Crystal; Symmetry; Case; Theory; Remark; Result; observed
SrAu2AgGe; Imm2, #44; -; GGA-PBEsol; -; bulk modulus K 81 GPa; -
Ba2AgCuAl6; R-3m, #166; -; r2SCAN+rVV10+SOC; -; volume 23.3 Å^3/atom; -
Sn2GeSSe5; P3m1, #156; -; r2SCAN+rVV10; -; minimum optical phonon frequency ω_min at the Γ point (imaginary modes negative) 18.41 cm-1; -
CsRbLi2S2; P4mm, #99; -; r²SCAN; without LO-TO splitting; top zone-centre optical mode 390 cm-1; -
Cd2MgSeTe2; C2; -; optPBE-vdW; -; E_form -0.56 eV atom⁻¹; -
NaGdSe2; R-3m, #166; ε_biax = -2.4% in the (0001) plane, all other strains zero; HSE; -; calculated energy gap 2.14 eV; -
CsKS2; Imm2, #44; -; M05-2X; -; calculated energy gap 4.88 eV; -
rhombohedral Ba2BiTaO6; -; -; r²SCAN; -; calculated energy gap 2.91 eV; Ba2BiTaO6 (R-3): band gap 3.2 eV (film, 40 nm, optical absorption)
BaMgAu2V2O8; P-3, #147; -; PBEsol+DMFT; -; "largest persistent d-electron local moment in the paramagnet 0.077 μB; max. d-shell μ_inst 1.492 μB"; -
Mn3FeAl4; P4/mmm, #123; -; HSE; doubtful: it relaxed to a cell whose proportions differ from the given one's by over 8%; net magnetization 1.69 μB per atom; -
Al4AsS3; I4/mmm, #139; uniaxial strain ε = +3.6% along [001]; r²SCAN; -; "N(E) within ~0.2 eV of EF 0.304 states/eV per atom; strain-induced change in total energy 6.849 meV atom⁻¹; applied uniaxial stress (σ > 0 for tension) 3.250 GPa"; -
Ti3Cu4; I4/mmm, #139; biaxial ε∥ = +1%, (001) plane; HSE; -; calculated energy gap 0.00 eV; -
NiPt5Cu4Ga2; C2/m; at 12 GPa; HSE; -; calculated energy gap 0.00 eV; -
Sc2HfTe4; Cmmm, #65; biaxial ε∥ = -1%, (001) plane; GGA-PBEsol; -; "N(E) within ~0.2 eV of EF 0.555 states/eV per atom; strain-induced change in total energy 1.969 meV atom⁻¹; mean in-plane normal stress in the tension-positive convention -1.204 GPa"; -
LiZrRhPb; F-43m, #216; -; PET-MAD-S 1.6 (machine-learned potential); -; bulk modulus K 112 GPa; -
BaCu4As2; Cmmm, #65; ε_biax = +2.4% in the (100) plane, all other strains zero; r²SCAN; without LO-TO splitting; top zone-centre optical mode 246 cm-1; -
CdZn3S4; P-4m2, #115; at the lattice parameters of CdZn3Se4; PET-MAD-S 1.6 (machine-learned potential); without LO-TO splitting; top zone-centre optical mode 269 cm-1; -
CaMgAsCl; R-3m, #166; -; HSE06+D3; -; volume 24.8 Å^3/atom; -
HfInSn; Cmcm, #63; -; HSE; -; calculated energy gap 0.00 eV; -
BaSnO2; Pmmn; -; r²SCAN; -; E_form -2.13 eV atom⁻¹; -
VSSe; P3m1, #156; at the lattice parameters of HfSSe; HSE06+D3(BJ); -; calculated energy gap 0.00 eV; -
Mn2NiPt9; P-3m1; +2.4% biaxial strain in the (0001) plane; GGA-PBEsol; -; net magnetization 0.78 μB per atom; -
magnesium selenate; I-4, #82; -; HSE; -; calculated energy gap 6.33 eV; -
Sr2YLuAg2Se6; Cm, #8; -; GGA-PBEsol; doubtful; "ε∞ (isotropic average) 8.266; isotropically averaged refractive index n(λ → ∞) 2.875"; -